Simulation summary

In the lab, Al3V (I4/mmm) shows a formation enthalpy of -111 kJ/mol (at 298 K, by calorimetry). When D022 Al3V [I4/mmm] (structure from r2SCAN relaxation) is calculated with RPA, the ΔH_f is -0.31 eV atom⁻¹.

Measurements on CdTm (Pm-3m) find a = 3.66 Å. When B2 CdTm is calculated with AM05, the a-axis length is 3.639 Å.

When Cd4As2I3 [Pa-3] is calculated with BEEF-vdW, the ΔH_f is -0.38 eV atom⁻¹.

When B2 IrZr is calculated with MS2, the ΔH_f is -0.76 eV atom⁻¹.

As measured, Bi2WO6 (Pca21) has a volume of 13.55 Å³/atom (diffraction). We ran BLYP on Bi2WO6 [Pca21] and found that its volume per atom is 15.6 A^3/atom.

Experiment gives BeSO4 (I-4) a formation enthalpy of -2.0818 eV/atom (α, 298 K). When BeSO4 [I-4] is calculated with DFT (PBEsol), the ΔH_f is -1.92 eV atom⁻¹.

Experimentally, SeYb (Fm-3m) has a = 5.933 Å (B1). We ran RPBE on rock-salt SeYb [Fm-3m] and found that its a-axis length is 5.957 Å.

In experiments on InAs (F-43m), the C44 is 39.59 GPa (zincblende, 298 K, n-type, ultrasound). We ran revPBE+D3 on zinc-blende InAs [F-43m] and found that its stiffness matrix element C33 is 76.2 GPa, its stiffness matrix element C44 is 34.5 GPa and its stiffness matrix element C66 is 34.5 GPa.